First-principles data

Experiment gives KBe2(BO3)F2 (R32) an optical gap of 8.43 eV (UV absorption edge).
Task: estimate the hybrid DFT (HSE06) result for KBBF (KBe2(BO3)F2) in #155.
Answer: calculated least direct gap 8.14 eV

Q: What does hybrid DFT (HSE06) give for ordered RbZnAs0.5P0.5 in #187?
A: The calculated least direct gap is 1.12 eV.

Task: estimate the hybrid DFT (HSE06) result for Pb2PaO4Cl in #123.
Answer: calculated least direct gap 3.45 eV

Q: What does hybrid DFT (HSE06) give for BaSrO2 in R-3m?
A: The calculated least direct gap is 4.00 eV.

Experiment gives LiNb3O8 (P21/c) a band gap of 3.89 eV (powder, optical absorption edge).
Task: estimate the hybrid DFT (HSE06) result for LiNb3O8 in P21/c.
Answer: calculated least direct gap 4.80 eV, density 5.00 g/cm³ and energy above competing phases -3 meV/atom

Q: What does hybrid DFT (HSE06) give for Rb2SbSiF9 in #160?
A: The calculated least direct gap is 7.07 eV.

Task: estimate the hybrid DFT (HSE06) result for CsHg(CO3)F in #174.
Answer: calculated least direct gap 4.67 eV

Task: estimate the hybrid DFT (HSE06) result for ZrSnO4 in #13.
Answer: calculated least direct gap 5.47 eV